First-principles data

According to hybrid DFT (HSE06), As2Te2Se [No. 166] has a computed energy band gap of 0.82 eV. Experiment gives As2Te2Se (amorphous) an optical gap of 0.83 eV (298 K, glass; edge at 15% transmission, 0.178 cm thick (absorption about 8 cm-1), optical transmission).

At the hybrid DFT (HSE06) level, Tm3ScS6 [No. 12] (remark: 4f levels left out) shows a computed energy band gap of 2.13 eV.

According to hybrid DFT (HSE06), LiCa2CuSeS2 [No. 160] has a computed energy band gap of 2.98 eV.

At the DFT (r2SCAN) level, CuCoSe2 [No. 8] shows a computed energy band gap of 0.00 eV.

According to r2SCAN+U, CuNi4O5 [C2/m] has a computed energy band gap of 0.49 eV.

At the hybrid DFT (HSE06) level, Fe2W2O9 [No. 167] shows a computed energy band gap of 2.93 eV.

According to r2SCAN+U, CuCdO2 [I41/a] has a computed energy band gap of 0.99 eV.

At the hybrid DFT (HSE06) level, zinc phosphorus trisulfide (Zn2P2S6) [No. 12] shows a computed energy band gap of 3.18 eV. Experiment gives Zn2P2S6 (C2/m) a band gap of 3.4 eV.

At the hybrid DFT (HSE06) level, Ni4Co3V9C36Cl32 [No. 1] shows a computed energy band gap of 0.40 eV.

At the DFT (r2SCAN) level, Ta2O2N [No. 187] shows a computed energy band gap of 0.00 eV.

At the DD-RSH-CAM with spin-orbit coupling level, BaW2O7 [C2/c] shows a computed energy band gap of 5.37 eV.

At the r2SCAN+rVV10 level, Zn5CN2 [No. 166] shows a computed energy band gap of 0.00 eV.

At the DD-RSH-CAM with spin-orbit coupling level, Na2CdZrO4 [P2/c] shows a computed energy band gap of 5.83 eV.

At the hybrid DFT (HSE06) level, In2W2O7 [No. 15] shows a computed energy band gap of 1.85 eV.

According to hybrid DFT (HSE06), Sr2ScO3Cl [P-421m] has a computed energy band gap of 5.57 eV.

At the r2SCAN+rVV10 level, Na2CdGeS4 [No. 31] shows a computed energy band gap of 2.21 eV.

According to hybrid DFT (HSE06), vanadium phosphorus trisulfide (VPS3) [No. 148] has a computed energy band gap of 2.86 eV.

According to r2SCAN+U, Y2Cu3O6 [P6/mmm] has a computed energy band gap of 0.18 eV.

At the r2SCAN+rVV10 level, Ni3In2Bi5 [No. 164] shows a computed energy band gap of 0.00 eV.

According to r2SCAN+U, MgCo2O3 [No. 63] has a computed energy band gap of 2.88 eV.

At the DD-r2SCANH with spin-orbit coupling level, SrLuAgTe3 [No. 63] shows a computed energy band gap of 1.45 eV.

At the hybrid DFT (HSE06) level, Rb2TiSe2S [No. 2] shows a computed energy band gap of 2.20 eV.

At the DFT (r2SCAN) level, Ge2MoS7 [No. 3] shows a computed energy band gap of 1.78 eV.

According to r2SCANh, Ba12Lu5Bi9O42 [No. 12] has a computed energy band gap of 0.92 eV.

At the hybrid DFT (HSE06) level, Ge4Te3S [No. 160] shows a computed energy band gap of 0.26 eV.

At the r2SCAN+rVV10 level, FeNb3Se8 [No. 164] shows a computed energy band gap of 0.00 eV.

At the r2SCAN+rVV10 level, Si3S7 [No. 14] shows a computed energy band gap of 2.49 eV.

At the hybrid DFT (HSE06) level, C14H6N6Se [No. 2] shows a computed energy band gap of 1.13 eV.

According to DFT (r2SCAN), barium oxide (BaO) [No. 220] has a computed energy band gap of 2.49 eV. When BaO (Fm-3m) is measured, the band gap is 4.2 eV (single crystal).

According to hybrid DFT (HSE06), Na2CoAlO4 [No. 10] has a computed energy band gap of 4.26 eV.

According to DFT (r2SCAN), Na8Sn4O11 [P1] has a computed energy band gap of 1.66 eV.

At the DFT (r2SCAN) level, Zr2Zn2In [No. 127] (non-spin-polarized) shows a computed energy band gap of 0.00 eV.